DFT results

Q: What does DFT-PBEsol give for AsTaO4 [Cmmm] (remark: without LO-TO splitting)?
A: The highest optical phonon frequency at Γ is 733 cm⁻¹.

Task: estimate the GFN1-xTB (tight binding) result for a sheet of WS2 (-0.8% biaxial strain in its plane) (remark: without LO-TO splitting).
Answer: highest optical phonon frequency at Γ 455 cm⁻¹

Q: What does DFT-PBEsol give for B8 MgTe (remark: without LO-TO splitting)?
A: The highest optical phonon frequency at Γ is 306 cm⁻¹.

In experiments on unstrained NaO (P-62m), the highest zone-centre phonon is 793 cm⁻¹ (powder, Raman spectroscopy).
Q: What does DFT-PBE give for NaO [Immm] (-3.6% biaxial strain in (010), no Poisson relaxation) (remark: without LO-TO splitting)?
A: The highest optical phonon frequency at Γ is 848 cm⁻¹.

Q: What does PET-OMat-S (machine-learned potential) give for HfZrSi3Ge [Cm] (remark: without LO-TO splitting)?
A: The highest optical phonon frequency at Γ is 401 cm⁻¹.

Task: estimate the MACE-MPA-0+D3(BJ) (machine-learned potential) result for TiSiO4 [Cmmm] (+2% biaxial strain in the (001) plane) (remark: without LO-TO splitting).
Answer: highest optical phonon frequency at Γ 818 cm⁻¹

Task: estimate the PET-MAD-S 1.6 (machine-learned potential) result for Ta2O5 [Cmmm] (P = 7.5 GPa) (remark: without LO-TO splitting).
Answer: highest optical phonon frequency at Γ 878 cm⁻¹

Task: estimate the PET-OMat-S (machine-learned potential) result for MnCoBi [Pnma] (remark: without LO-TO splitting).
Answer: highest optical phonon frequency at Γ 212 cm⁻¹

Task: estimate the rVV10 result for ScGe2SbTe5 [P3m1] (remark: without LO-TO splitting).
Answer: highest optical phonon frequency at Γ 219 cm⁻¹

Task: estimate the rigid-ion Morse (force field) result for CaSrZr2O6 [Amm2] (remark: without LO-TO splitting).
Answer: highest optical phonon frequency at Γ 909 cm⁻¹

In experiments on ZnO (P63mc), the highest zone-centre phonon is 551.7 cm⁻¹ (single crystal, 10 K, inelastic neutron scattering).
Q: What does rigid-ion Morse (force field) give for zincblende ZnO (remark: without LO-TO splitting)?
A: The highest optical phonon frequency at Γ is 472 cm⁻¹.

Task: estimate the DFT (r2SCAN) result for Al3PAsSb [P3m1] (remark: without LO-TO splitting).
Answer: highest optical phonon frequency at Γ 423 cm⁻¹

Q: What does DFT-PBE give for Cd2SeTe [R3m] (-2% biaxial strain in the (0001) plane) (remark: without LO-TO splitting)?
A: The highest optical phonon frequency at Γ is 166 cm⁻¹.

Task: estimate the DFT-PBEsol result for RbYTe2 [P6_3/mmc] (remark: without LO-TO splitting).
Answer: highest optical phonon frequency at Γ 190 cm⁻¹

Q: What does rVV10 give for W2Mo2S5Se3 [P3m1] (remark: without LO-TO splitting)?
A: The highest optical phonon frequency at Γ is 420 cm⁻¹.

Measurements on GaAs (P63mc) find a highest zone-centre phonon of 267 cm⁻¹ (nanostructure, Raman scattering at room temperature).
Task: estimate the AM05 result for wurtzite GaAs [P63mc] (+3.6% uniaxial strain along [0001], other dimensions held) (remark: without LO-TO splitting).
Answer: highest optical phonon frequency at Γ 258 cm⁻¹